First-principles data

Compound & Space group & Case & Theory & Remark & Result & measured \\
\hline
Mg2Cd2HgS5 & R3m & - & PBEsol & - & volume 24.0 Å³ per atom & - \\
CuAl5 & P-3m1 & -1.5% uniaxial strain along [0001] & PBEsol & - & mean transverse normal strain 0.494 % & - \\
TeMoO$_6$ & - & sheet & LDA & doubtful & E$_{vac}$ − E$_F$ 9.38 eV & - \\
ZnGeN$_2$ & No. 14 & - & PET-OMat-S (machine-learned potential) & - & volume 12.4 Å³ per atom & ZnGeN2 (Pna21): volume 11.40 Å³/atom (diffraction) \\